Computed values

Within DD-RSH-CAM, GaAl₂P₂Sb (I4̄m2) (-3.6% axial strain along [001] at fixed cross-section) is found to have a theoretical bandgap energy of 1.5 eV. Within HSE, orthorhombic VIr (uniaxially strained by -1.2% along [010]) is found to have a theoretical bandgap energy of 0.0 eV. Mg₂Sc₆CO (Fm3̄m) was studied in MS0, where its V/N equals 19 Å^3/atom. ScIr₂Ga₄ (R3̄m) was studied in DFT-LDA, where its electronic DOS in a window of about ±0.2 eV centered on the Fermi energy equals 0.487 states/eV per atom. Within r²SCAN, TaVIr₆Al₄ (I4/mmm) (uniaxially strained by +1.2% along [001]) is found to have a lowest zone-center optical phonon frequency (negative if imaginary) of 86.09 cm^-1. Within HSE, Ag3ZrF7 (Cm) (on the lattice of Ag3TiF7) is found to have a theoretical bandgap energy of 3.3 eV. HfTaW₂Si₂ (Fmm2) was studied in HSE12s, where its lowest zone-center optical phonon frequency (negative if imaginary) equals 67.24 cm^-1. Within GGA-PBEsol, Ti4Pt4Pb3Si (Pmm2) is found to have a bulk modulus K of 143 GPa. B20 PtAl (P2₁3) was studied in HISS, where its theoretical bandgap energy equals 0.0 eV. In experiments on PtAl (P213), the band gap is 0 eV (a metal, no gap). LiGaSeS (I2₁2₁2₁) was studied in HSEsol (remark: without LO-TO splitting), where its maximum zone-center phonon frequency (no LO-TO splitting) equals 375 cm^-1. Within r²SCAN, Ba₂SiO₄ (I4/mmm) is found to have a V/N of 14 Å^3/atom. In experiments on Ba2SiO4 (Pnma), the volume is 15.84 Å³/atom (diffraction). ZrNi₂P₂ (I4/mmm) ((100) biaxial strain, ε∥ = +1%, ε⊥ = 0) was studied in DFT-LDA, where its electronic DOS in a window of about ±0.2 eV centered on the Fermi energy equals 0.421 states/eV per atom. Within SCAN+rVV10, Ga₂O₃ (R3̄) (in the unit cell of Al₂O₃) is found to have a theoretical bandgap energy of 4.7 eV. Experiment gives unstrained Ga2O3 (C2/m) a band gap of 4.9 eV (bulk). AgNCO (Cmcm) was studied in PBEsol+D3(BJ) (remark: doubtful: it relaxed to a cell whose proportions differ from the given one's by over 8%), where its V/N equals 14 Å^3/atom. Within BEEF-vdW, 3C-AlN (strained +2.4% in shear between [001] and [110]) is found to have a lowest zone-center optical phonon frequency (negative if imaginary) of 629.2 cm^-1. Within GGA-PBEsol, Zr₃Pt₂ (P3̄m1) is found to have a bulk modulus K of 135 GPa. In2Ga3P3Te2Se (Pmm2) was studied in SCAN (remark: doubtful: it includes the strain energy of another functional's geometry), where its E_form equals -0.4 eV per atom. anticotunnite Li₂O was studied in DFT-LDA (remark: doubtful: it includes the strain energy of another functional's geometry), where its energy relative to the Fm3̄m phase equals 78.07 meV per atom. Within LAK, GaNbO₄ (I4̄m2) is found to have a theoretical minimum direct energy gap of 2.413 eV. FeCu₃Si₆N₆ (P3̄1m) was studied in vdW-DF-cx (remark: doubtful: it includes the strain energy of another functional's geometry), where its E_form equals 0.7 eV per atom. Within CAM-B3LYP, CsRbCdZnF₆ (F4̄3m) is found to have a S-wave velocity of the polycrystalline material of 2.464 km s⁻¹ and a θD from elastic constants of 324.9 K. LaAgCuAl3 (P-6m2) was studied in LAK, where its electronic DOS in a window of about ±0.2 eV centered on the Fermi energy equals 0.264 states/eV per atom. Pb2Nb2O7 (C2/m) (on the lattice of Sn2Nb2O7) was studied in G0W0+BSE, where its binding energy E_bind of the lowest momentum-direct exciton equals 0.408 eV and its real part of the complex refractive index at 589 nm with excitonic effects equals 2.392. Within GGA-PBEsol, MnP-type WP (uniaxially strained by +2% along [100]) is found to have an electronic DOS in a window of about ±0.2 eV centered on the Fermi energy of 0.425 states/eV per atom, an E_strained − E_unstrained of 4.537 meV per atom and a uniaxial tensile stress (negative in compression) of 4.744 GPa. Within r²SCAN, K₂LiScI₂Br₄ (I4/m) ((110) biaxial strain, ε∥ = +1.5%, ε⊥ = 0) is found to have a mean nearest-neighbour (NN) spacing of 2.902 Å, a shortest Li nearest-neighbour distance of 2.729 Å and a distance from Li to its farthest first-shell neighbor of 3.095 Å. Within HSE, ScPt₂Cu (I4/mmm) is found to have a V/N of 15 Å^3/atom. SrMgAl₂Ge₂ (P3̄m1) was studied in r²SCAN, where its theoretical density equals 3.984 g/cm^3, its mean nearest-neighbour (NN) spacing equals 2.802 Å, its cell parameter a equals 4.592 Å, its lattice parameter c equals 7.102 Å and its mean bond length between the Al site and its 3 nearest neighbours equals 2.679 Å. Bi₂InSbTe₆ (Cm) was studied in SevenNet-0 (machine-learned potential) (remark: doubtful: it includes the strain energy of another functional's geometry), where its E_form equals -0.2 eV per atom. Ag₃Pt₄Zn (I4/mmm) was studied in r²SCAN, where its theoretical density equals 15.48 g/cm^3, its mean nearest-neighbour (NN) spacing equals 2.767 Å, its cell parameter a equals 3.974 Å, its lattice parameter c equals 15.89 Å and its mean bond length between the Ag site and its 12 nearest neighbours equals 2.822 Å. TiHfZr2 (P4/mmm) (on the lattice of ScHfZr2) was studied in HSE, where its electronic DOS in a window of about ±0.2 eV centered on the Fermi energy equals 1.254 states/eV per atom and its average Fermi velocity equals 3.924 10⁵ m/s. Within r²SCAN, K₃F₂Br (Immm) (+4.5% axial strain along [100] at fixed cross-section) is found to have an E_strained − E_unstrained of 4.485 meV per atom and a uniaxial tensile stress (negative in compression) of 1.208 GPa. KRhTe₂ (P3̄m1) was studied in r²SCAN, where its V/N equals 28 Å^3/atom.